formula, symmetry, case, expt., theory, cell volume per atom [A^3/atom]
PbFCl-type LaSF, -, -, volume 18.96 Å³/atom (diffraction), AM05, 18.7
A15 Mo3Ga, Pm-3n, -, "volume 15.05 Å³/atom (45 K, diffraction)", DFT-LDA, 14.5
ZrAs2O6F2, P-3m1, at 4 GPa, -, rVV10, 12.7
LaSbS2F2, Pmn21, "biaxial ε∥ = +2.25%, (001) plane", -, r2SCAN meta-GGA, 20.2
Hg2As3Br, C2/c, -, -, PET-MAD-S 1.6+D3(BJ) (machine-learned potential), 25.5
CaScCu2Si2, P-3m1, -, -, DFT-LDA, 16.6
Ga4Te3Se3, P1, at a pressure of 6 GPa, -, r2SCAN meta-GGA, 25.1
Mg2Cd2HgTe5 (magnesium cadmium mercury telluride), R3m, at a pressure of 1.5 GPa, -, PET-MAD-S 1.6 (machine-learned potential), 33.4
In2Al3As3P2, R3m, -, -, AM05, 24.3
chalcopyrite ZnSiP2, I-42d, -, -, PET-MAD-S 1.6 (machine-learned potential), 18.9
Ca3SiS, Imma, -, -, MACE-MPA-0 (machine-learned potential), 28.4
intermetallic Ir2RhAl3, Cmmm, "biaxial ε∥ = -2%, (001) plane", -, DFT (PBEsol), 13.1